Simulation summary

We ran DFT (LDA) on CrTiCN [P4/mmm, no. 123] (under uniaxial strain of -2% in the [100] direction) (remark: not the ground state) and found that its c-axis lattice parameter is 4.062 Å, its density is 6.013 g/cm^3, its mean nearest-neighbour (NN) spacing is 2.031 Å, its shortest C–neighbor distance in the first coordination shell is 2.031 Å, its longest C bond length in the first coordination shell is 2.069 Å and its strain averaged over the two transverse directions is 0.522 %.
We ran DFT-PBE on tin cadmium selenide (SnCd2Se3) [I4/mmm, no. 139] (under biaxial strain of -1.2% in the (100) plane) and found that its c-axis lattice parameter is 17.23 Å, its density is 6.502 g/cm^3, its mean nearest-neighbour (NN) spacing is 2.834 Å, its shortest Se–neighbor distance in the first coordination shell is 2.796 Å, its longest Se bond length in the first coordination shell is 2.934 Å and its lattice strain perpendicular to the (100) planes is 1.169 %.
When Sc2InGaO6 [R3] (+3% uniaxial strain along [1-100]) is calculated with DFT-r2SCAN, the c-axis lattice parameter is 14.07 Å, the density is 5.330 g/cm^3, the mean nearest-neighbour (NN) spacing is 2.022 Å, the shortest Ga–neighbor distance in the first coordination shell is 1.944 Å, the longest Ga bond length in the first coordination shell is 2.140 Å and the strain averaged over the two transverse directions is -1.004 %.
When zirconium tungsten oxide (ZrWO5) [I4mm, no. 107] (at 10 GPa) is calculated with DFT-PBEsol (remark: doubtful), the c-axis lattice parameter is 8.519 Å.
When barium telluride (BaTe3) [P-42_1m, no. 113] (under uniaxial strain of +1.2% in the [100] direction) is calculated with DFT-PBEsol, the c-axis lattice parameter is 4.245 Å, the density is 6.451 g/cm^3, the mean nearest-neighbour (NN) spacing is 3.141 Å, the longest Te bond length in the first coordination shell is 3.066 Å and the strain averaged over the two transverse directions is -0.399 %. As measured, unstrained BaTe3 (P-421m) has a = 7.915, c = 4.43 Å.
We ran DFT-PBEsol on cobalt nickel silicide (CoNiSi2) [P4/mmm, no. 123] (under biaxial strain of -1.2% in the (100) plane) and found that its c-axis lattice parameter is 5.478 Å, its density is 6.799 g/cm^3, its mean nearest-neighbour (NN) spacing is 2.391 Å, its shortest Co–neighbor distance in the first coordination shell is 2.384 Å, its longest Co bond length in the first coordination shell is 2.384 Å and its lattice strain perpendicular to the (100) planes is 2.017 %.
We ran DFT-PBEsol on 2H-ScCuO2 [P63/mmc] (+1.2% biaxial strain in the (10-10) plane) and found that its c-axis lattice parameter is 11.42 Å, its density is 4.590 g/cm^3, its mean nearest-neighbour (NN) spacing is 1.897 Å, its shortest O–neighbor distance in the first coordination shell is 1.828 Å, its longest O bond length in the first coordination shell is 1.828 Å and its lattice strain perpendicular to the (10-10) planes is -0.977 %. Experiment gives unstrained ScCuO2 (P63/mmc) a = 3.216, c = 11.407 Å (100 K, diffraction).
When vanadium iron nitride (VFeN2) [P-4m2, no. 115] (under uniaxial strain of -3% in the [100] direction) is calculated with DFT-PBEsol, the c-axis lattice parameter is 4.258 Å, the density is 5.736 g/cm^3, the mean nearest-neighbour (NN) spacing is 1.840 Å, the shortest N–neighbor distance in the first coordination shell is 1.825 Å, the longest N bond length in the first coordination shell is 1.874 Å and the strain averaged over the two transverse directions is 1.181 %.
We ran DFT-PBEsol on lanthanum lutetium aluminum oxide (LaLuAl2O6) [I-42m, no. 121] (under biaxial strain of -1.2% in the (100) plane) and found that its c-axis lattice parameter is 7.426 Å, its density is 7.577 g/cm^3, its mean nearest-neighbour (NN) spacing is 1.970 Å, its shortest O–neighbor distance in the first coordination shell is 1.855 Å, its longest O bond length in the first coordination shell is 1.902 Å and its lattice strain perpendicular to the (100) planes is 0.844 %.
When InGaAsSb [R3m] (+2% biaxial strain in the (10-10) plane) is calculated with DFT-PBEsol, the c-axis lattice parameter is 21.77 Å, the density is 5.419 g/cm^3, the mean nearest-neighbour (NN) spacing is 2.619 Å, the shortest Ga–neighbor distance in the first coordination shell is 2.569 Å, the longest Ga bond length in the first coordination shell is 2.681 Å and the lattice strain perpendicular to the (10-10) planes is -1.713 %.
We ran DFT-PBE on silver yttrium germanide (AgY2Ge2) [P4/mbm, no. 127] (under biaxial strain of +1% in the (100) plane) and found that its c-axis lattice parameter is 4.318 Å, its density is 6.474 g/cm^3, its mean nearest-neighbour (NN) spacing is 2.764 Å, its shortest Ag–neighbor distance in the first coordination shell is 2.793 Å, its longest Ag bond length in the first coordination shell is 2.846 Å and its lattice strain perpendicular to the (100) planes is -0.853 %.
We ran PBE+D3(BJ) on tungsten sulfide (WS2) [P6_3/mmc, no. 194] (under uniaxial strain of +2% in the [11-20] direction) and found that its c-axis lattice parameter is 12.11 Å, its density is 7.772 g/cm^3, its mean nearest-neighbour (NN) spacing is 2.402 Å, its shortest S–neighbor distance in the first coordination shell is 2.402 Å, its longest S bond length in the first coordination shell is 2.418 Å and its strain averaged over the two transverse directions is -0.342 %. Experimentally, unstrained WS2 (P63/mmc) has a density of 7.4 g/cm³. Experimentally, unstrained WS2 (tungstenite, P63/mmc) has a = 3.154, c = 12.362 Å.
When Ga2NP [P-4m2] (-3.6% uniaxial strain along [100]) is calculated with DFT-PBE, the c-axis lattice parameter is 5.106 Å, the density is 4.882 g/cm^3, the mean nearest-neighbour (NN) spacing is 2.107 Å, the shortest P–neighbor distance in the first coordination shell is 2.293 Å, the longest P bond length in the first coordination shell is 2.306 Å and the strain averaged over the two transverse directions is 0.859 %.
When indium gallium aluminum arsenide (In3Ga2AlAs6) [P-4m2, no. 115] (under uniaxial strain of +1.2% in the [100] direction) is calculated with DFT-PBEsol, the c-axis lattice parameter is 17.54 Å, the density is 5.208 g/cm^3, the mean nearest-neighbour (NN) spacing is 2.516 Å, the shortest As–neighbor distance in the first coordination shell is 2.476 Å, the longest As bond length in the first coordination shell is 2.624 Å and the strain averaged over the two transverse directions is -0.316 %.
We ran DFT-r2SCAN on strontium hafnium titanium oxide (Sr3HfTi2O9) [P4/mmm, no. 123] (under biaxial strain of -1% in the (100) plane) and found that its c-axis lattice parameter is 11.77 Å, its density is 6.049 g/cm^3, its mean nearest-neighbour (NN) spacing is 2.114 Å, its shortest Hf–neighbor distance in the first coordination shell is 1.977 Å, its longest Hf bond length in the first coordination shell is 2.060 Å and its lattice strain perpendicular to the (100) planes is 0.548 %.
When Mn3TeO6 [R-3, no. 148] (under uniaxial strain of +0.5% in the [11-20] direction) is calculated with DFT-PBEsol, the c-axis lattice parameter is 10.67 Å, the density is 5.359 g/cm^3, the mean nearest-neighbour (NN) spacing is 1.994 Å, the shortest O–neighbor distance in the first coordination shell is 1.956 Å, the longest O bond length in the first coordination shell is 2.391 Å and the strain averaged over the two transverse directions is -0.179 %. When unstrained Mn3TeO6 (Mg3TeO6 type, R-3) is measured, the density is 5.19 g/cm³ (pycnometry). When unstrained Mn3TeO6 (rhombohedral, R-3) is measured, a = 8.867, c = 10.673 Å (ceramic, hexagonal setting, diffraction).
We ran DFT-PBEsol on zirconium titanium selenide (ZrTi3Se8) [P-4m2, no. 115] (under biaxial strain of +1% in the (100) plane) and found that its c-axis lattice parameter is 10.40 Å, its density is 5.255 g/cm^3, its mean nearest-neighbour (NN) spacing is 2.523 Å, its shortest Ti–neighbor distance in the first coordination shell is 2.495 Å, its longest Ti bond length in the first coordination shell is 2.581 Å and its lattice strain perpendicular to the (100) planes is -0.212 %.
We ran DFT (LDA) on SrCaZrTiO6 [I-4] (+1% uniaxial strain along [100]) and found that its c-axis lattice parameter is 7.971 Å, its density is 5.004 g/cm^3, its mean nearest-neighbour (NN) spacing is 2.056 Å, its shortest Ti–neighbor distance in the first coordination shell is 1.934 Å, its longest Ti bond length in the first coordination shell is 1.946 Å and its strain averaged over the two transverse directions is -0.252 %.
When Na2ClBr [R-3m, no. 166] (under biaxial strain of +1% in the (10-10) plane) is calculated with DFT-PBE, the c-axis lattice parameter is 20.50 Å, the density is 2.635 g/cm^3, the mean nearest-neighbour (NN) spacing is 2.901 Å, the shortest Br–neighbor distance in the first coordination shell is 2.981 Å, the longest Br bond length in the first coordination shell is 2.995 Å and the lattice strain perpendicular to the (10-10) planes is -0.728 %.
When A-La2O3 (under biaxial strain of +0.75% in the (10-10) plane) is calculated with DFT-PBEsol, the c-axis lattice parameter is 6.081 Å, the density is 6.744 g/cm^3, the mean nearest-neighbour (NN) spacing is 2.411 Å, the shortest La–neighbor distance in the first coordination shell is 2.348 Å, the longest La bond length in the first coordination shell is 2.724 Å and the lattice strain perpendicular to the (10-10) planes is -0.834 %. Experiment gives unstrained La2O3 (D5_2 type, P-3m1) a = 3.94, c = 6.14 Å. Experiment gives unstrained La2O3 (P-3m1) a density of 6500 kg/m³.
We ran DFT-PBEsol on barium zirconium titanium oxide (Ba3ZrTi2O9) [P4mm, no. 99] (under uniaxial strain of +1% in the [100] direction) and found that its c-axis lattice parameter is 12.12 Å, its density is 6.114 g/cm^3, its mean nearest-neighbour (NN) spacing is 2.153 Å, its shortest O–neighbor distance in the first coordination shell is 1.883 Å, its longest O bond length in the first coordination shell is 2.079 Å and its strain averaged over the two transverse directions is -0.303 %.
We ran DFT-PBE on LiNbO3-type ZnGeO3 [R3c, no. 161] (under biaxial strain of -2% in the (10-10) plane) and found that its c-axis lattice parameter is 13.01 Å, its density is 6.376 g/cm^3, its mean nearest-neighbour (NN) spacing is 1.905 Å, its shortest O–neighbor distance in the first coordination shell is 1.874 Å, its longest O bond length in the first coordination shell is 2.004 Å and its lattice strain perpendicular to the (10-10) planes is 1.523 %.
We ran DFT-PBEsol on Cu3TaSe3S [R3m, no. 160] (under biaxial strain of +0.5% in the (11-20) plane) and found that its c-axis lattice parameter is 9.850 Å, its density is 6.149 g/cm^3, its mean nearest-neighbour (NN) spacing is 2.356 Å, its shortest S–neighbor distance in the first coordination shell is 2.303 Å, its longest S bond length in the first coordination shell is 2.310 Å and its lattice strain perpendicular to the (11-20) planes is -0.305 %.
When SiGe [P-6m2] (+2.4% biaxial strain in the (10-10) plane) is calculated with DFT-PBE, the c-axis lattice parameter is 13.37 Å, the density is 3.653 g/cm^3, the mean nearest-neighbour (NN) spacing is 2.437 Å, the shortest Si–neighbor distance in the first coordination shell is 2.410 Å, the longest Si bond length in the first coordination shell is 2.489 Å and the lattice strain perpendicular to the (10-10) planes is -1.127 %.